{"formula": "Ta2NbC3(001) slab", "sg": "I4/mmm, No. 139", "case": "20.0 Å film", "xc": "PW91", "DOS within ~0.2 eV of EF [states/eV per atom]": 0.304}
{"formula": "BiSb3SeTe5", "case": "P replacing Te (P_Te) (site 1 of 5) in a sheet, 10% P", "xc": "DFT (PBEsol)", "z_max − z_min of the atomic positions [angstrom]": 7.442, "avg. dopant–NN distance (3 neighbors) [angstrom]": 2.633, "relative change in area per atom [%]": -2.853}
{"formula": "HfSi4C5", "sg": "Imm2, No. 44", "xc": "mBJ", "calculated VBM–CBM gap [eV]": 1.58}
{"formula": "GeSi2N4", "sg": "Cc, No. 9", "case": "Ga replacing Ge (Ga_Ge), 1 in 4", "xc": "DFT (PBE)", "a-axis lattice constant [angstrom]": 6.582, "b-axis lattice constant [angstrom]": 9.425, "cell length c [angstrom]": 5.729, "avg. dopant–NN distance (4 neighbors) [angstrom]": 1.907, "per-atom volume change ΔV/V0 [%]": 0.813}
{"formula": "body-centered cubic Mo(110) slab", "case": "6.6 Å film", "xc": "r2SCAN meta-GGA", "DOS within ~0.2 eV of EF [states/eV per atom]": 0.902}
{"formula": "AuCuFe2Bi2", "sg": "P-4m2, No. 115", "xc": "DFT (PBE)", "E_form [eV atom⁻¹]": 0.31}
{"formula": "Y2InCu", "sg": "P4/mmm", "xc": "r2SCAN+SOC", "DOS within ~0.4 eV of EF [states/eV per atom]": 0.725}
{"formula": "BaSrZrTiO6", "sg": "F-43m, No. 216", "xc": "DFT (PBEsol)", "V/N [Å³ per atom]": 13.2}
{"formula": "HfZrW4", "sg": "F-43m", "case": "neutral W vacancy, 24-atom cell, from the pure elements", "xc": "optB88-vdW", "remark": "doubtful: it includes the strain energy of another functional's geometry", "defect formation energy [eV]": 3.97}
{"formula": "La2FeO2S2", "sg": "C2/m", "xc": "DFT (PBEsol)", "a-axis lattice constant [angstrom]": 11.04, "b-axis lattice constant [angstrom]": 3.882, "cell length c [angstrom]": 6.778, "density [g/cm³]": 5.727, "mean nearest-neighbour distance [angstrom]": 2.251, "β (conventional cell) [degrees]": 120.9}
{"formula": "NaLiAl2S4(11-20) slab", "sg": "P3m1, No. 156", "case": "9.6 Å film", "xc": "PBE+D3", "calculated VBM–CBM gap [eV]": 2.23}
{"formula": "3C-SiC(110) slab", "sg": "F-43m, No. 216", "case": "9.2 Å film, hydrogen-capped", "xc": "PET-MAD-S 1.6+D3(BJ) (machine-learned potential)", "γ (relative to bulk and molecular H2) [J/m2]": 0.281}
{"formula": "GaAlAsP", "sg": "Cm", "case": "(010) surface, 11.8 Å film", "xc": "r2SCAN meta-GGA", "valence band maximum below the vacuum level [eV]": 5.57}
{"formula": "Ga3As2P", "sg": "I-4m2, No. 119", "case": "neutral As-on-P antisite defect (As_P), 30-atom cell, from the pure elements", "xc": "DFT (PBE)", "defect formation energy [eV]": 0.13}
{"formula": "Co3PdAg5Sn3", "sg": "P3m1, No. 156", "xc": "DFT (PBE)", "remark": "doubtful: it includes the strain energy of another functional's geometry", "E_form [eV atom⁻¹]": 0.18}
{"formula": "WMoO4", "sg": "Cmmm", "case": "(010) surface, 7.0 Å film", "xc": "DFT (PBEsol)", "work function φ [eV]": 5.46}
{"formula": "w-BN(10-10) slab", "case": "19.9 Å film", "xc": "r2SCAN meta-GGA", "valence band maximum below the vacuum level [eV]": 6.62}
{"formula": "PbMgSeTe", "sg": "R3m", "case": "Ga substituting for Pb, 1 in 7", "xc": "DFT (PBEsol)", "energy of substitution [eV]": 0.72}
{"formula": "V2RuFe", "sg": "P4/mmm", "case": "(110) surface, 4.1 Å film", "xc": "DFT (PBEsol)", "remark": "doubtful", "mean nearest-neighbour distance [angstrom]": 2.319, "film thickness t from the outermost nuclear positions [angstrom]": 2.038, "closest atom–atom distance [angstrom]": 2.272}
{"formula": "ZnTiO3", "sg": "C2/m, No. 12", "xc": "r2SCAN+D3(BJ)", "V/N [Å³ per atom]": 11.1}
{"formula": "Hf2CN", "sg": "P4/mmm", "case": "(110) surface, 6.8 Å film", "xc": "DFT (PBEsol)", "mean nearest-neighbour distance [angstrom]": 2.225, "film thickness t from the outermost nuclear positions [angstrom]": 4.698, "closest atom–atom distance [angstrom]": 2.160}
{"formula": "Li5CuCl6", "sg": "P3m1, No. 156", "xc": "RPBE", "calculated largest gap near EF [eV]": 1.926, "calculated highest occupied to lowest unoccupied eigenvalue gap [eV]": 1.926}
{"formula": "A-Gd2O3(0001) slab", "case": "5.8 Å film", "xc": "LDA+U", "remark": "doubtful: it includes the strain energy of another functional's geometry", "γ_surf [J/m2]": 1.08}
{"formula": "alpha-PbO2-type GeO2", "sg": "Pbcn", "case": "N substituting for O, 1 in 16", "xc": "HSE06@PBE", "calculated largest gap near EF [eV]": 3.305, "calculated highest occupied to lowest unoccupied eigenvalue gap [eV]": 3.305, "total magnetization of the cell [μB]": 1, "largest local spin magnetic moment μ_spin [μB]": 0.301, "measured": "undoped GeO2 (rutile, P42/mnm): band gap = 4.68 eV (10 K, optical absorption)"}